Simulation summary

| Compound | Symmetry | System | experimental value | Theory | Cell volume per atom [Å3/atom] |
|---|---|---|---|---|---|
| Zn2SSe | P-4m2 | - | - | PBEsol | 20.8 |
| orthorhombic HFeO2 | Cmcm | C2/m symmetry prior to optimization | volume = 9.26 Å³/atom (diffraction) | SevenNet-l3i5 (machine-learned potential) | 9.1 |
| L12 Pt3Zn | Pm-3m | - | volume = 14.75 Å³/atom (diffraction) | PBEsol | 14.5 |
| trigonal HfSSe | P3m1 | - | - | rev-vdW-DF2 | 23.2 |